Crystal	Space group	System	measured	Theory	Remark	Result
Na2PS3	C2/m	-	-	DFT-PBEsol	-	calculated maximum gap around the Fermi energy 2.696 eV; calculated energy gap between occupied and unoccupied states 2.696 eV
stishovite (SiO2)	P42/mnm	P substituting for O, under +1% of biaxial strain in the (001) plane, 1 in 16	undoped SiO2 (P42/mnm): optical gap = 8.75 eV (single crystal, 290 K, optical absorption threshold)	PBE+rVV10L	-	calculated maximum gap around the Fermi energy 1.330 eV; calculated energy gap between occupied and unoccupied states 0.812 eV
BiTeI	-	silicon dopant on a bismuth site (Si_Bi) in a sheet, under +0.75% of biaxial strain in its plane, 14.3% Si	-	DFT-PBE	-	calculated maximum gap around the Fermi energy 0.537 eV; calculated energy gap between occupied and unoccupied states 0.286 eV
PbCdPF	P4/nmm, no. 129	neutral lead monovacancy (V_Pb), 32-atom cell	-	DFT (LDA)	-	calculated maximum gap around the Fermi energy 0.782 eV; calculated energy gap between occupied and unoccupied states 0.000 eV
MgZn3O4	P3m1	neutral Zn vacancy (site 4 of 6), 48-atom cell	MgZn3O4 (alloy, P63mc): band gap = 3.83 eV (film, optical absorption)	DFT-PBEsol	doubtful: the moment doesn't fit the electron count, so bands are partly filled on this k-mesh	calculated maximum gap around the Fermi energy 0.966 eV; calculated energy gap between occupied and unoccupied states 0.000 eV
CdH2O2	P-3m1	-	CdH2O2 (P-3m1): band gap = 4.45 eV (nanostructure, 40 nm, optical absorption)	HSE06@PBE	-	calculated maximum gap around the Fermi energy 3.297 eV; calculated energy gap between occupied and unoccupied states 3.297 eV
CdZnS2	P3m1	Mg substituting for Zn, 1 in 9	-	HSE06@PBE	-	calculated maximum gap around the Fermi energy 2.522 eV; calculated energy gap between occupied and unoccupied states 2.522 eV
Ga2AlN3	P63mc, no. 186	lead dopant on a gallium site (Pb_Ga) (site 1 of 2), 1 in 12	Ga2AlN3 (alloy, P63mc): band gap = 4.09 eV (film, photoluminescence peak)	HSE03	-	calculated maximum gap around the Fermi energy 1.359 eV; calculated energy gap between occupied and unoccupied states 0.483 eV; total spin magnetic moment of the cell 1 Bohr magnetons; largest single-site spin moment (m_max) 0.209 Bohr magnetons
ordered Sc0.25Ga0.5Al0.25N	P-42m, no. 111	-	-	DFT-PBE	-	calculated maximum gap around the Fermi energy 2.350 eV; calculated energy gap between occupied and unoccupied states 2.350 eV
ordered In0.5Al0.5P	R3m, no. 160	-	In0.5Al0.5P (zincblende random alloy, F-43m): smallest direct gap = 2.6 eV (film, low-temperature optical absorption)	PBE+D3	-	calculated maximum gap around the Fermi energy 1.193 eV; calculated energy gap between occupied and unoccupied states 1.193 eV
Ge2Si3	C2/m	Ga substituting for Si (next to 4 Ge), 1 in 18	-	DFT (LDA)	doubtful: the k-points may have missed a band edge, or a crossing of bands	calculated maximum gap around the Fermi energy 0.341 eV
CdB2ZrO6	R-3, no. 148	-	-	DFT-PBEsol	-	calculated maximum gap around the Fermi energy 3.601 eV; calculated energy gap between occupied and unoccupied states 3.601 eV
vacancy-ordered double perovskite Cs2HfI6	-	-	-	AM05	-	calculated maximum gap around the Fermi energy 2.182 eV; calculated energy gap between occupied and unoccupied states 2.182 eV
YScInN3	Imm2	-	-	DFT-PBE	-	calculated maximum gap around the Fermi energy 1.151 eV; calculated energy gap between occupied and unoccupied states 1.151 eV
Cs3CuO	P63/mmc, no. 194	nitrogen dopant on an oxygen site (N_O), 1 in 6	-	hybrid DFT (HSE06)	-	calculated maximum gap around the Fermi energy 1.800 eV; calculated energy gap between occupied and unoccupied states 1.800 eV; largest single-site spin moment (m_max) 0.625 Bohr magnetons
Ga3PO7	R3m	-	-	HSE06@PBE	-	calculated maximum gap around the Fermi energy 4.843 eV; calculated energy gap between occupied and unoccupied states 4.843 eV
cadmium thiogallate (CdGa2S4)	-	-	band gap = 3.44 eV (defect chalcopyrite, 298 K)	revPBE	-	calculated maximum gap around the Fermi energy 2.303 eV; calculated energy gap between occupied and unoccupied states 2.303 eV
InAlO3	R32	N substituting for O (next to 2 Al and 2 In), 16.7% N	-	PBE0@PBE	doubtful	calculated maximum gap around the Fermi energy 2.149 eV
Bi3SbTe6	R3m, no. 160	-	-	DFT (LDA)	-	calculated maximum gap around the Fermi energy 0.273 eV; calculated energy gap between occupied and unoccupied states 0.273 eV
In2AlP2As	P3m1, no. 156	magnesium dopant on an aluminum site (Mg_Al), 1 in 4	-	DFT-PBE	-	calculated maximum gap around the Fermi energy 0.594 eV; calculated energy gap between occupied and unoccupied states 0.000 eV
BaPbZr2O6	Pmm2, no. 25	-	-	DFT (r2SCAN)	-	calculated maximum gap around the Fermi energy 3.912 eV; calculated energy gap between occupied and unoccupied states 3.912 eV
Ge2AsP	-	Si substituting for As (site 3 of 3) in a sheet, 16.7% Si	-	HSE03	doubtful	calculated maximum gap around the Fermi energy 0.942 eV
Hf2Pt2S7Se	P1	neutral Hf interstitial, 24-atom cell	-	optB88-vdW	-	calculated maximum gap around the Fermi energy 0.324 eV; calculated energy gap between occupied and unoccupied states 0.324 eV
MnO	R-3m, no. 166	-	ordered moment = 4.45 μB (AF rB1 (rhombohedrally distorted B1), for Mn); MnO (manganosite, Fm-3m): band gap = 3.6 eV	hybrid DFT (HSE06)	-	calculated maximum gap around the Fermi energy 2.949 eV; calculated energy gap between occupied and unoccupied states 2.949 eV; largest single-site spin moment (m_max) 4.519 Bohr magnetons